- chromium(II) sulfide (R-3): r2SCAN+rVV10 maximum local moment m_max 3.22 μ_B, μ_0M_s 0.00 T, energy advantage of parallel spin alignment over the best alternative arrangement -116 meV per magnetic atom [expt.: CrS (C2/c): ordered moment 3.4 μB (for Cr, 77 K)]
- FeCu4Ge2S7 (C2): r²SCAN maximum local moment m_max 3.20 μ_B, μ_0M_s 0.00 T, energy advantage of parallel spin alignment over the best alternative arrangement -6 meV per magnetic atom
- Mn3Sr5As2F10 (Cm): r2SCAN+U (remark: the magnetic order is undecided) maximum local moment m_max 4.22 μ_B, μ_0M_s 0.17 T, energy advantage of parallel spin alignment over the best alternative arrangement -256.1 meV per magnetic atom
- OsNiCa2O6 (P21/c): r²SCAN maximum local moment m_max 1.58 μ_B, μ_0M_s 0.00 T, abs(P(E_F)) 100 % [expt.: saturation moment per atom 0.048 μB (powder, 5 K, SQUID hysteresis loop to 5 T)]
- Fe2CdS4 (P-421m): r²SCAN maximum local moment m_max 3.48 μ_B, μ_0M_s 0.00 T, energy advantage of parallel spin alignment over the best alternative arrangement -378 meV per magnetic atom
- MgIrO3 (R-3): r²SCAN (remark: the magnetic order is undecided) maximum local moment m_max 0.52 μ_B, μ_0M_s 0.22 T, abs(P(E_F)) 100 %, energy advantage of parallel spin alignment over the best alternative arrangement 1 meV per magnetic atom
- RbMn3O6 (P2/m): r²SCAN maximum local moment m_max 3.18 μ_B, μ_0M_s 0.00 T, energy advantage of parallel spin alignment over the best alternative arrangement -11 meV per magnetic atom
- Cr2YLuO8 (I-4m2): r2SCAN+U (remark: the magnetic order is undecided) maximum local moment m_max 0.87 μ_B, μ_0M_s 0.15 T, energy advantage of parallel spin alignment over the best alternative arrangement 5 meV per magnetic atom
- InNiO3 (Cmcm): r2SCAN+U maximum local moment m_max 1.12 μ_B, μ_0M_s 0.00 T, abs(P(E_F)) 0.0 %, energy advantage of parallel spin alignment over the best alternative arrangement -33 meV per magnetic atom
- FeCdO3 (R-3c): r2SCAN+U maximum local moment m_max 3.73 μ_B, μ_0M_s 0.88 T, abs(P(E_F)) 100 %, energy advantage of parallel spin alignment over the best alternative arrangement 12 meV per magnetic atom
- Rb3NiO6 (P1): r2SCAN+U maximum local moment m_max 0.79 μ_B, μ_0M_s 0.12 T, energy advantage of parallel spin alignment over the best alternative arrangement -4 meV per magnetic atom
- ReLi2I6 (P-62m): r2SCAN+rVV10 maximum local moment m_max 1.98 μ_B, μ_0M_s 0.12 T
- alpha-gadolinium sesquisulfide: HSE maximum local moment m_max 6.99 μ_B, μ_0M_s 0.00 T, energy advantage of parallel spin alignment over the best alternative arrangement -2 meV per magnetic atom
- TcUAg2O6 (R-3): r²SCAN maximum local moment m_max 1.60 μ_B, μ_0M_s 0.00 T, energy advantage of parallel spin alignment over the best alternative arrangement -24 meV per magnetic atom
- NiBC3N3 (Imma): r²SCAN (remark: the magnetic order is undecided) maximum local moment m_max 0.47 μ_B, μ_0M_s 0.08 T, abs(P(E_F)) 55 %, energy advantage of parallel spin alignment over the best alternative arrangement 0.0 meV per magnetic atom
- Ca6Ni16P7 (Fm-3m): r²SCAN maximum local moment m_max 0.04 μ_B, μ_0M_s 0.03 T, abs(P(E_F)) 2 %, energy advantage of parallel spin alignment over the best alternative arrangement 12 meV per magnetic atom
- VO (C2/m): HSE maximum local moment m_max 2.13 μ_B, μ_0M_s 0.00 T
- Ba3Sr2Fe3O12 (R3m): r2SCAN+U (remark: the magnetic order is undecided) maximum local moment m_max 3.85 μ_B, μ_0M_s 0.52 T, abs(P(E_F)) 98 %, energy advantage of parallel spin alignment over the best alternative arrangement 1 meV per magnetic atom
- EuLi2Te2 (I4/mmm): GGA-PBE maximum local moment m_max 6.95 μ_B, μ_0M_s 0.62 T, energy advantage of parallel spin alignment over the best alternative arrangement 1 meV per magnetic atom
- KFe4O7 (P312): r2SCAN+U maximum local moment m_max 3.81 μ_B, μ_0M_s 0.00 T, abs(P(E_F)) 0.0 %, energy advantage of parallel spin alignment over the best alternative arrangement -260.9 meV per magnetic atom
- MnTa2O6 (P42/mnm): r2SCAN+rVV10 maximum local moment m_max 4.10 μ_B, μ_0M_s 0.00 T, energy advantage of parallel spin alignment over the best alternative arrangement -10 meV per magnetic atom
- SnFe4Lu (F-43m): r²SCAN maximum local moment m_max 2.88 μ_B, μ_0M_s 1.33 T, abs(P(E_F)) 25 %, energy advantage of parallel spin alignment over the best alternative arrangement 29.2 meV per magnetic atom
- Fe2Mg2Li3N4 (C2): r2SCAN+rVV10 maximum local moment m_max 3.37 μ_B, μ_0M_s 0.11 T, energy advantage of parallel spin alignment over the best alternative arrangement -250 meV per magnetic atom
- MnCd2I6 (Pm): r2SCAN+U maximum local moment m_max 4.65 μ_B, μ_0M_s 0.00 T, energy advantage of parallel spin alignment over the best alternative arrangement -1 meV per magnetic atom